First-principles data

## pyrochlore Y2Mn2O7
HSE03 results
magnetization M: 0.55 Bohr magnetons per atom
measured: saturation moment per atom = 0.4818 μB (powder, 5 K, magnetization versus field)

## LiPbTiH6 (F-43m, no. 216)
r2SCAN results
magnetization M: 0.09 Bohr magnetons per atom

## FePd (R-3m, no. 166), at p = 3 GPa
AM05 results
magnetization M: 1.58 Bohr magnetons per atom
measured: FePd (alloy, Fm-3m) at ambient pressure: saturation moment per atom = 1.685 μB (magnetic induction)

## Cs2Mn3SnF12 (R-3m, no. 166)
PBE+U results
magnetization M: 0.28 Bohr magnetons per atom